Simulation summary

Crystal & Space group & Case & Method & Remark & Result & experiment \\
\hline
wadeite-type Rb$_2$TiSi$_3$O$_9$ & - & - & DFT-r2SCAN & - & net spin moment 0.00 μ_B/atom & - \\
LaAg10Al2 & Fmmm & (010) surface & DFT-r2SCAN & - & surface energy 0.94 J/m² & - \\
Ru$_3$Rh$_7$ & P$\bar{6}$m2, no. 187 & - & DFT-r2SCAN & - & bulk modulus B$_0$ 297 GPa & - \\
3R-silver iron oxide & - & - & Meep, on r2SCAN+U with the gap of HSE06 & - & wire-grid polarizer extinction ratio at 248 nm 45.8 dB; transmission of the wire grid at 248 nm 38 % & - \\
(1 1 0) Nb$_5$Te$_4$ surface & I4/m, no. 87 & - & DFT-r2SCAN & - & work function 3.85 eV & - \\
(1 0 $\bar{1}$) SnV$_4$O$_{12}$ surface & P$\bar{1}$, no. 2 & - & r2SCAN+rVV10 & - & surface energy 0.83 J/m² & - \\
tavorite-type vanadium fluorophosphate & - & - & DFT-r2SCAN & the magnetic order is undecided & net spin moment 0.14 μ_B/atom & - \\
(1 1 0) arsenic(V) sulfide surface & Fdd2, no. 43 & - & DFT-r2SCAN & perhaps lowered by a distortion & surface energy 0.22 J/m² & - \\
SnGeO$_4$ & I$\bar{4}$, no. 82 & - & r2SCAN+rVV10 & - & DOS effective mass of electrons m$_{de}$ 0.48 m_0; valence-band DOS effective mass 15.33 m_0; smallest vertical gap to the next band up among states near the conduction band edge 4.87 eV; effective electron mass m$_n$* in the direction of lowest mass 0.46 m_0; maximum directional electron effective mass 0.51 m_0; splitting between the spin-up and spin-down conduction band minima 0.00 eV & - \\
KZrVF$_7$ & Pnna, no. 52 & - & r2SCAN+U & - & atomic volume 14.0 A^3/atom & volume 14.17 Å³/atom (diffraction) \\
9R-barium manganese trioxide & R$\bar{3}$m, no. 166 & - & DFT-r2SCAN & - & net spin moment 0.00 μ_B/atom & - \\
Y$_2$ScN$_3$ & P$\bar{3}$m1, no. 164 & - & DFT-r2SCAN & - & Debye-averaged speed of sound 5.50 km s⁻¹; fastest elastic wave speed in any crystal direction 8.32 km s⁻¹; lowest elastic wave velocity along any direction 4.76 km s⁻¹; characteristic acoustic impedance of the polycrystalline material 44.1 MRayl; minimum lattice thermal conductivity at 300 K (Cahill model) 1.35 W/(m·K) & - \\